DFT results

Q: What does HSE06@PBE give for the (010) surface of GaAlSb2 [Cm] (6.6 Å film)?
A: The computed band gap is 0.58 eV.

Task: estimate the PBE0@PBE result for the (110) face of GaP (5.8 Å film).
Answer: computed band gap 1.65 eV
In the lab, bulk GaP (F-43m) shows a band gap of 2.26 eV (300 K).

Q: What does PW91 give for PbS [P6₃mc, #186]?
A: The computed band gap is 0.54 eV.
Experiment gives PbS (Fm-3m) a band gap of 0.41 eV (bulk).

Task: estimate the PBEsol0 result for the (0001) face of alpha-O₃Rh₂ (18.7 Å film).
Answer: computed band gap 2.64 eV
When bulk O3Rh2 (I, R-3c) is measured, the band gap is 1.4 eV.

Q: What does DFT-LDA give for AgAl [P4/mmm, #123]?
A: The computed band gap is 0.00 eV.

Task: estimate the DFT-LDA result for the (010) face of AsGa₂InP₂ [Imm2, #44] (12.0 Å film).
Answer: computed band gap 0.55 eV

Task: estimate the HSEsol result for Al₂N₅Sc₃ [R3̄m, #166].
Answer: computed band gap 1.45 eV

Q: What does HSE give for the (001) face of GeO₄Ti [P2₁/c, #14] (4.9 Å film)?
A: The computed band gap is 4.21 eV.

Q: What does GGA-PBEsol give for Nb4CN2 [I-4m2]?
A: The computed band gap is 0.00 eV.

Q: What does HSE06@PBE give for MgCdF4 [Cmmm]?
A: The computed band gap is 6.27 eV.

Q: What does HSE06@PBE give for the (112̄0) face of CdSe₂Zn [R3m, #160] (8.4 Å film)?
A: The computed band gap is 2.36 eV.
In the lab, bulk CdSe2Zn (alloy, F-43m) shows a band gap of 2.1 eV (experimental value quoted from Adachi's 2009 compilation).

Task: estimate the HSE result for IrSSb [Pmn2₁, #31].
Answer: computed band gap 1.28 eV